Crystal  Symmetry  Case  Method  Remark  Result  lab value
β-Si$_3$N$_4$  P6$_3$/m  +4.5% strain along [11$\bar{2}$0], no Poisson relaxation  DFT-PBE  doubtful  energy relative to the unstrained cell 25.93 meV/atom  -
rhombohedral Bi  -  -  DFT-r2SCAN  doubtful  density of states within about 0.4 eV of the Fermi level 0.139 states/eV per atom  -
cubic SnK$_2$Cl$_6$  Fm$\bar{3}$m  -  MS2  doubtful  hole mass (harmonic mean over directions) 1.439 m_e  -
Ga$_6$Te$_2$Se$_3$S  Cm  -  PBE+D3(BJ)  -  formation energy -0.48 eV per atom  -
GaFe$_2$O$_4$  Imma  (001)-plane biaxial strain: +2.4%  DFT-PBE  doubtful  density of states within about 0.4 eV of the Fermi level 0.531 states/eV per atom; spin polarisation near the Fermi level 2.55 %  -
GeSi$_5$  P3m1  at 1 gigapascals  PBEsol0  -  calculated band gap 1.74 eV  -
ZnCdTe$_2$  P$\bar{4}$m2  -3% (001) biaxial strain, out-of-plane dimension fixed  revTPSS  -  mean electron effective mass 0.10 electron masses  -
TaHfCN  P3m1  constrained to the HfWCN lattice  DFT-PBEsol  -  calculated band gap 0.00 eV  -
FeRb$_3$Si$_2$O$_7$  C2/c  -  PBE+U  -  lattice constant a 9.217 Å; lattice constant b 17.09 Å; lattice constant c 7.522 Å; β of the conventional cell 126.9 °  -
Hf4S2Se3Te3  P3m1  -  DFT-r2SCAN  doubtful: the gap is so narrow that the bands may be crossed or inverted  calculated smallest direct gap 0.583 eV  -
ScFeLa$_2$O$_6$  P4/mmm  -  HSEsol  -  largest spin moment on one atom 2.586 μB  -
In$_3$Lu  Pm$\bar{3}$m  -  DFT-r2SCAN  without LO-TO splitting  highest zone-center phonon frequency 140 cm⁻¹  -
PbLi$_3$  Fm$\bar{3}$m  constrained to the Li$_3$Ge lattice  revPBE+D3(BJ)  -  bulk modulus 72 GPa  -
BN  P$\bar{6}$m2  -  DFT (LDA)  -  volume 8.4 Å³ per atom  BN (F-43m): volume 5.91 Å³/atom (diffraction)
cubic BiLi$_3$  -  -  PET-OMAD-S (machine-learned potential)  without LO-TO splitting  highest zone-center phonon frequency 321 cm⁻¹  -
Cd2Hg2STe3  Pm  +2.4% biaxial strain in the (100) plane  Stillinger-Weber (force field)  -  energy relative to the unstrained cell 6.216 meV/atom; mean in-plane stress, positive in tension 1.287 GPa  -